MgNiO2 [I41/amd] by rigid-ion Morse (force field) (remark: not the ground state) => wavenumber of the lowest-lying optical phonon at the Brillouin zone centre (negative if imaginary) 187.7 cm^-1
Li1 Sc1 Te2 [No. 156] by r²SCAN => hole effective mass m$_{h}$* harmonically averaged over directions 0.312 m0
anti-rutile Ti$_{2}$N, under biaxial strain of -3% in the (110) plane, other dimensions fixed by r²SCAN => DOS near E$_{F}$ (about ±0.2 eV) 0.426 states/eV per atom, strain energy 41.60 meV atom⁻¹, mean in-plane stress σ$_{∥}$ (positive = tensile) -19.46 GPa
Al2 S1 Se1 [No. 10] by RS-DDH => calculated bandgap 2.40 eV
P1 Si1 [No. 164], -1% (0001) biaxial strain by revM06 => calculated smallest valence-to-conduction band gap at the same k-point 4.178 eV; vs experiment: unstrained P1 Si1 (Cmc21): band gap = 1.71 eV
Ga1 O3 Sc1 [No. 148] by GW (G₀W₀@r2SCAN) => calculated smallest valence-to-conduction band gap at the same k-point 6.876 eV
Ga1 Ni1 O3 [No. 194] by HSE06 => DOS near E$_{F}$ (about ±0.2 eV) 0.146 states/eV per atom, near-E$_{F}$ spin polarization 100 %, maximum spin magnetic moment on a single atom 1.302 Bohr magnetons
Cu2GeS2Te [Imm2] by HSE06 => calculated bandgap 1.11 eV
Ta2Hf2Ru [I4/mmm] by PBEsol => atomic volume 18.2 Å³ per atom
Au1 La2 Si3 [No. 187] by PET-OMat-S (machine-learned potential) => wavenumber of the lowest-lying optical phonon at the Brillouin zone centre (negative if imaginary) 76.74 cm^-1
Au1 C1 Hf2 [No. 160] by rev-vdW-DF2 => formation energy from the elements -0.75 eV atom⁻¹
C4 Sn3 Ti1 [No. 156] by PET-MAD-S 1.6 (machine-learned potential) => formation energy from the elements 0.48 eV atom⁻¹
C1 Mg1 N2 [No. 166], P = 4 GPa by PBEsol => atomic volume 10.4 Å³ per atom
Cd2ZnSe2Te [P3m1] by SCAN0 => calculated bandgap 2.23 eV
Ca1 O1 S3 Sb2 [No. 8] by PBEsol => atomic volume 24.0 Å³ per atom
marcasite-type RuSb$_{2}$ by r²SCAN => theoretical density 8.870 g/cm3, average nearest-neighbor distance ⟨d$_{NN}$⟩ 2.645 Å, lattice parameter along the a axis 5.980 Å, lattice parameter b 6.715 Å, lattice constant c 3.213 Å, d$_{avg}$ (Sb site to first-shell neighbours) 2.645 Å; vs experiment: density = 9.063 g/cm³ (loellingite, 298 K), a = 5.951, b = 6.674, c = 3.179 Å (X-ray diffraction, on the paper's own axes)